When a (11-20)-oriented surface of trigonal Ga2CO (P3m1) (6.6 Å film) is calculated with PW91, the work function is 5.0 eV.
We ran RPBE on a 2D sheet of rhombohedral TaS2 (R-3m) (4 layers) and found that its work function is 5.0 eV. When TaS2 (P63/mmc) is measured, the work function is 5.6 eV.
We ran DFT-LDA on a film, in (001) orientation, of Sn (about 9 Å thick, with Si for the outermost Sn) and found that its work function is 4.2 eV.
When a (10-10)-oriented surface of hexagonal close-packed Ru (11.8 Å film) is calculated with GGA-PBE, the work function is 4.8 eV. Experimentally, it has a work function of 4.6 eV (single crystal, (10-10) face, recommended from several methods).
When a film, in (001) orientation, of HfC (about 12 Å thick) is calculated with GGA-PBEsol, the work function is 4.3 eV.
We ran GGA-PBE on a (10-10)-oriented surface of trigonal PdNi2 (P-3m1) (11.4 Å film) and found that its work function is 4.9 eV.
When a sheet of ReWS4 is calculated with GGA-PBEsol, the work function is 4.4 eV.
We ran r²SCAN on a (10-10)-oriented surface of hexagonal MoAl5 (P6_322) (4.2 Å film) and found that its work function is 4.4 eV.